DFT results

HSE06@PBE predicts that a sheet of WSeTe (space group P63mc) (1 layer) (remark: doubtful) has an IP of 5.33 eV.

PBE0@PBE predicts that a neutral Zr vacancy (site 2 of 3) in Zr2S3Se (space group P-3m1) (36-atom cell) has a calculated maximum bandgap in the neighbourhood of the Fermi energy of 1.899 eV and a calculated HOMO-LUMO gap of 1.899 eV.

SCAN gives a neutral P monovacancy (VP) (site 1 of 2) in α-CdP2 (24-atom cell, P-rich) (remark: doubtful: it includes the strain energy of another functional's geometry) a formation enthalpy of 2.31 eV.

PBEsol+D3(BJ)+U predicts that Be3ZnSTe3 (space group R3m) has a hole effective mass m_h* harmonically averaged over directions of 0.305 m_e.

r2SCAN+D3(BJ) predicts that Si substituting for Al in In2AlGaTe4 (space group P3m1) (1 in 4) (remark: doubtful: the moment doesn't fit the electron count, so bands are partly filled on this k-mesh) has a total spin magnetic moment of the cell of 0.556 Bohr magnetons and a maximum local spin moment of 0.106 Bohr magnetons.

r2SCAN+rVV10 gives a neutral C interstitial in β-TiCl3 (space group P63/mcm) (24-atom cell) a mean density of states in a window of roughly ±0.4 eV centred on E_F of 0.281 states/eV per atom, a total spin magnetic moment of the cell of 0.000 Bohr magnetons and a maximum local spin moment of 0.002 Bohr magnetons.

PBEsol+D3 gives the AlN(1 1 0) surface (space group F-43m) (6.2 Å film) (remark: doubtful: it includes the strain energy of another functional's geometry) a specific surface energy of 2.80 J m⁻².

r²SCAN gives the alpha-ZrSi(0 1 0) surface (space group Pnma) (7.6 Å film) (remark: doubtful: it includes the strain energy of another functional's geometry) a specific surface energy of 1.85 J m⁻².

r²SCAN gives the Pd2GeSi(0 1 0) surface (space group P2_1/m) (3.5 Å film) (remark: doubtful) a mean density of states in a window of roughly ±0.2 eV centred on E_F of 0.441 states/eV per atom.

PBE+D3(BJ) predicts that a neutral W monovacancy (VW) in NbW2MoS8 (space group P-6m2) (36-atom cell) has a mean density of states in a window of roughly ±0.4 eV centred on E_F of 0.241 states/eV per atom.

PBEsol gives the Zn2SiO4(0 1 0) surface (space group Pbam) (9.4 Å film) a conduction band minimum below the vacuum level of 3.67 eV.

PBE predicts that the layered LiCoO2(11-20) surface (space group R-3m) (4.2 Å film) has a work function of 4.34 eV. In the lab, LiCoO2 (R-3m) shows a work function of 4.36 eV (p-type).

PBE0@PBE predicts that the wurtzite CdTe(11-20) surface (11.7 Å film) has a calculated smallest direct gap of 2.746 eV. Experiment gives CdTe (P63mc) a band gap of 1.47 eV (film, UV-Vis absorption).

HSE06@PBE gives the RbLiF2(0 0 1) surface (space group C2/c) (7.7 Å film) a calculated smallest direct gap of 7.073 eV.

PBEsol gives Zr on the Ti site (Zr_Ti) in HfTiVN3 (space group P-3m1) (25% Zr) a mean density of states in a window of roughly ±0.4 eV centred on E_F of 0.512 states/eV per atom.

r2SCAN+D3(BJ) gives neutral Se on the W site (SeW) (next to 6 Se) in W2Mo2SSe7 (space group P3m1) (36-atom cell, from the pure elements) a formation enthalpy of 5.12 eV.